{"compound": "YTi2Rh3", "space_group": "P4/mmm", "method": "r2SCAN+SOC", "volume [Å³/atom]": 16}
{"compound": "IrZn2", "space_group": "P-62m", "method": "PET-MAD-S 1.6 (machine-learned potential)", "elastic constant C44 [GPa]": 17.62, "Poisson's ratio (Hill average)": 0.407, "longitudinal speed of sound in a polycrystal [km/s]": 3.892, "transverse speed of sound in a polycrystal [km/s]": 1.544, "elastic Debye temperature [K]": 214.2}
{"compound": "LaSe2 (lanthanum diselenide)", "space_group": "Immm", "system": "(010) plane strained biaxially by +2.25%, remaining dimensions unchanged", "method": "r2SCAN0+SOC", "calculated smallest direct gap [eV]": 3.012, "energy relative to the unstrained cell [meV/atom]": 9.652, "mean in-plane stress, positive in tension [GPa]": 2.205}
{"compound": "Al3PAsSb", "space_group": "C222", "system": "-3% uniaxial strain along [010], other dimensions held", "method": "r²SCAN", "calculated band gap [eV]": 1.2}
{"compound": "TaIrGe", "space_group": "F-43m", "measured": "band gap 1.64 eV (cubic half-Heusler (LiAlSi-type), ceramic, 300 K, UV-vis diffuse reflectance)", "method": "PBEsol", "calculated band gap [eV]": 0.9}
{"compound": "Mo2Ag2Cu", "space_group": "I4mm", "system": "uniaxial strain ∥ [001]: +2.4%, transverse dimensions constant", "method": "r²SCAN", "lowest optical phonon at the zone centre (negative if imaginary) [cm⁻¹]": 70.01}
{"compound": "SrCaMo2O8", "space_group": "I-4", "method": "r²SCAN", "static dielectric constant": 10}
{"compound": "Co2AlSi3", "space_group": "Pn-3m", "method": "r²SCAN", "formation energy [eV/atom]": -0.4}